Relaxed structures from a DFT study of In2O3 (Ia-3) with La on 1.56% of the In sites (4.8×10²⁰ cm⁻³); periodic array of neutral dopants, site beside 6 O, at the undoped r2SCAN lattice

They can include metastable forms, forms that only their symmetry keeps from distorting, and reference structures, such as a clean host or a free molecule. Many lattices were held, and may come from another functional.

A doped cell (63 In, 1 La and 96 O atoms), relaxed in r2SCAN on the undoped crystal's lattice:
160
Lattice="0 10.1568 10.1568 10.1568 0 10.1568 10.1568 10.1568 0" pbc="T T T"
O 8.733 8.811 0.967
O 6.048 6.505 1.345
O 3.738 4.114 1.419
In 7.272 5.078 2.535
In 7.972 10.157 2.539
In 5.085 7.617 2.887
In 10.154 12.7 2.88
O 3.729 6.051 3.642
O 4.107 1.422 3.733
O 6.04 3.649 3.696
O 9.199 8.75 3.726
O 6.427 9.187 3.651
O 11.494 11.125 3.65
O 1.412 3.736 4.103
O 6.497 6.408 4.129
O 8.733 11.502 4.111
In 7.594 2.828 5.022
In 5.018 5.044 5.035
In 2.538 7.272 5.081
In 7.63 7.978 5.056
In 5.088 10.151 5.082
In 10.157 10.162 5.08
In 12.677 12.343 5.067
O 8.844 6.488 5.946
O 6.5 1.307 6.037
O 3.586 3.73 6.048
O 11.592 8.82 6.043
O 6.508 11.495 6.048
O 9.237 3.512 6.318
O 6.296 4.013 6.403
O 4.108 6.492 6.419
O 6.055 8.721 6.426
O 11.122 11.577 6.423
O 9.187 13.81 6.419
O 1.332 6.049 6.5
O 11.499 6.034 6.508
O 8.817 9.2 6.503
O 13.884 11.109 6.488
In 5.025 2.503 7.267
In 10.187 7.649 7.275
In 2.865 5.078 7.618
La 7.92 5.078 7.618
In 7.278 10.161 7.621
In 12.357 10.162 7.622
In 17.434 10.152 7.614
In 7.961 15.235 7.618
In 10.187 2.508 7.96
In 15.239 7.619 7.96
In 5.025 7.654 7.968
In 10.155 12.698 7.961
O 8.817 0.957 8.732
O 11.499 4.123 8.727
O 3.727 9.205 8.747
O 13.909 9.197 8.732
O 8.82 11.128 8.735
O 11.489 14.264 8.735
O 6.296 6.144 8.832
O 0.966 8.736 8.812
O 11.156 8.761 8.815
O 6.049 11.591 8.817
O 16.212 11.592 8.809
O 14.265 13.822 8.816
O 9.187 16.66 8.816
O 9.237 6.645 8.917
O 3.586 6.426 9.187
O 13.815 6.427 9.188
O 16.665 8.819 9.187
O 6.5 8.85 9.198
O 11.586 11.507 9.187
O 8.732 13.897 9.184
O 8.844 3.669 9.289
In 12.695 2.891 10.153
In 10.185 5.108 10.185
In 15.237 5.082 10.154
In 7.594 7.329 10.213
In 2.52 7.971 10.168
In 12.709 7.971 10.16
In 5.077 10.17 10.164
In 10.165 10.165 10.158
In 15.244 10.162 10.153
In 17.786 12.335 10.179
In 7.62 12.357 10.154
In 12.695 13.041 10.154
In 10.153 15.235 10.157
In 15.175 15.27 10.2
In 7.619 17.431 10.155
In 10.157 20.308 10.155
O 11.601 6.433 11.143
O 3.648 11.501 11.123
O 13.82 11.504 11.122
O 6.501 13.899 11.109
O 16.653 13.906 11.106
O 11.569 16.578 11.132
O 8.742 8.84 11.15
O 11.138 3.659 11.505
O 6.04 6.508 11.539
O 4.107 8.734 11.502
O 14.279 8.74 11.501
O 9.192 11.59 11.489
O 19.356 11.564 11.509
O 11.128 13.813 11.494
O 8.813 6.062 11.598
O 11.507 9.194 11.581
O 6.422 11.131 11.583
O 16.584 11.126 11.584
O 13.886 14.262 11.594
O 8.812 16.205 11.581
O 11.494 19.346 11.585
In 5.071 12.693 12.333
In 15.242 12.697 12.348
In 10.167 7.626 12.362
In 10.154 17.77 12.355
In 12.35 5.074 12.699
In 2.882 10.157 12.696
In 7.962 10.157 12.696
In 13.052 10.157 12.696
In 12.35 15.24 12.693
In 17.429 15.235 12.7
In 10.167 12.687 13.03
In 15.228 17.778 13.059
O 6.422 9.182 13.809
O 11.507 11.12 13.811
O 8.813 14.251 13.794
O 18.969 14.265 13.81
O 13.894 16.199 13.816
O 11.128 6.501 13.898
O 9.192 8.723 13.903
O 14.279 11.574 13.891
O 16.205 13.808 13.89
O 11.138 16.655 13.887
O 8.742 11.473 14.242
O 11.601 13.881 14.249
O 13.82 8.81 14.269
O 16.658 16.572 14.283
O 13.805 18.969 14.269
In 7.62 7.956 15.238
In 10.165 10.148 15.234
In 12.709 12.342 15.232
In 17.775 13.039 15.237
In 10.185 15.205 15.206
In 15.237 15.232 15.238
In 20.31 15.235 15.235
In 12.695 17.423 15.239
In 15.234 20.3 15.228
O 11.586 8.807 16.205
O 13.815 13.886 16.204
O 18.889 16.573 16.207
O 11.156 11.553 16.576
O 14.267 16.656 16.578
O 16.206 18.879 16.575
O 8.82 9.186 16.657
O 13.909 11.117 16.66
O 16.577 14.263 16.659
In 10.155 7.616 17.431
In 15.239 12.695 17.432
In 12.357 10.151 17.77
In 13.047 15.235 17.774
O 16.577 16.207 18.889
O 14.267 13.814 18.97
O 11.592 11.493 19.349

A doped cell (63 In, 1 La and 96 O atoms), relaxed in r2SCAN on the undoped crystal's lattice:
160
Lattice="0 10.1568 10.1568 10.1568 0 10.1568 10.1568 10.1568 0" pbc="T T T"
La 0 0 0
In 5.078 5.078 0
O 8.605 8.747 1.115
O 3.741 4.107 1.422
O 6.031 6.483 1.351
In 7.264 5.064 2.545
In 7.904 10.194 2.593
In 5.077 7.614 2.886
In 10.137 12.726 2.906
O 3.738 6.038 3.65
O 11.486 11.131 3.631
O 4.107 1.422 3.741
O 6.038 3.65 3.738
O 6.403 9.185 3.677
O 9.185 8.74 3.773
O 1.422 3.741 4.107
O 6.506 6.421 4.113
O 8.732 11.504 4.15
In 5.078 0 5.078
In 7.614 2.886 5.077
In 0 5.078 5.078
In 5.081 5.081 5.081
In 10.157 5.078 5.078
In 2.545 7.264 5.064
In 7.618 7.963 5.095
In 5.078 10.157 5.078
In 10.161 10.158 5.086
In 12.689 12.351 5.072
O 6.483 1.351 6.031
O 3.65 3.738 6.038
O 11.589 8.818 6.046
O 8.737 6.425 6.051
O 6.501 11.502 6.052
O 9.185 3.677 6.403
O 4.113 6.506 6.421
O 6.051 8.737 6.425
O 11.129 11.585 6.415
O 9.188 13.818 6.426
O 6.421 4.113 6.506
O 1.351 6.031 6.483
O 11.502 6.052 6.501
O 8.821 9.191 6.522
O 13.888 11.125 6.496
In 5.064 2.545 7.264
In 10.162 7.623 7.277
In 2.886 5.077 7.614
In 7.963 5.095 7.618
In 7.277 10.162 7.623
In 12.355 10.158 7.617
In 17.407 10.177 7.588
In 7.962 15.242 7.624
In 10.194 2.593 7.904
In 5.095 7.618 7.963
In 15.242 7.624 7.962
In 10.156 12.696 7.958
O 8.747 1.115 8.605
O 11.504 4.15 8.732
O 6.425 6.051 8.737
O 1.115 8.605 8.747
O 3.773 9.185 8.74
O 13.899 9.185 8.729
O 8.816 11.134 8.737
O 11.496 14.267 8.724
O 9.191 6.522 8.821
O 11.134 8.737 8.816
O 6.046 11.589 8.818
O 16.163 11.582 8.81
O 14.261 13.812 8.811
O 9.182 16.682 8.828
O 8.74 3.773 9.185
O 3.677 6.403 9.185
O 13.818 6.426 9.188
O 6.522 8.821 9.191
O 16.682 8.828 9.182
O 11.577 11.497 9.18
O 8.729 13.899 9.185
In 12.726 2.906 10.137
In 17.72 12.409 10.119
In 5.078 5.078 10.157
In 10.158 5.086 10.161
In 7.623 7.277 10.162
In 2.593 7.904 10.194
In 12.696 7.958 10.156
In 5.086 10.161 10.158
In 10.157 10.157 10.157
In 15.228 10.153 10.156
In 7.617 12.355 10.158
In 12.69 13.036 10.152
In 10.156 15.228 10.153
In 7.588 17.407 10.177
O 11.585 6.415 11.129
O 8.737 8.816 11.134
O 3.631 11.486 11.131
O 13.792 11.493 11.122
O 6.496 13.888 11.125
O 16.636 13.91 11.129
O 11.573 16.54 11.129
O 11.131 3.631 11.486
O 6.052 6.501 11.502
O 4.15 8.732 11.504
O 14.267 8.724 11.496
O 9.18 11.577 11.497
O 11.122 13.792 11.493
O 8.818 6.046 11.589
O 11.497 9.18 11.577
O 6.415 11.129 11.585
O 16.54 11.129 11.573
O 19.199 11.709 11.567
O 13.888 14.262 11.576
O 8.81 16.163 11.582
O 11.567 19.199 11.709
In 10.158 7.617 12.355
In 5.072 12.689 12.351
In 15.219 12.695 12.351
In 10.119 17.72 12.409
In 12.351 5.072 12.689
In 2.906 10.137 12.726
In 7.958 10.156 12.696
In 13.036 10.152 12.69
In 12.351 15.219 12.695
In 17.428 15.236 12.7
In 10.152 12.69 13.036
In 15.25 17.768 13.049
O 6.426 9.188 13.818
O 11.493 11.122 13.792
O 8.811 14.261 13.812
O 18.962 14.282 13.83
O 13.893 16.201 13.808
O 11.125 6.496 13.888
O 9.185 8.729 13.899
O 14.262 11.576 13.888
O 16.201 13.808 13.893
O 11.129 16.636 13.91
O 13.812 8.811 14.261
O 8.724 11.496 14.267
O 11.576 13.888 14.262
O 16.664 16.575 14.275
O 13.83 18.962 14.282
In 7.624 7.962 15.242
In 10.153 10.156 15.228
In 12.695 12.351 15.219
In 17.768 13.049 15.25
In 15.233 15.233 15.233
In 12.7 17.428 15.236
O 11.582 8.81 16.163
O 13.808 13.893 16.201
O 18.891 16.573 16.207
O 11.129 11.573 16.54
O 13.91 11.129 16.636
O 14.275 16.664 16.575
O 16.207 18.891 16.573
O 8.828 9.182 16.682
O 16.575 14.275 16.664
In 10.177 7.588 17.407
In 15.236 12.7 17.428
In 12.409 10.119 17.72
In 13.049 15.25 17.768
O 16.573 16.207 18.891
O 14.282 13.83 18.962
O 11.709 11.567 19.199
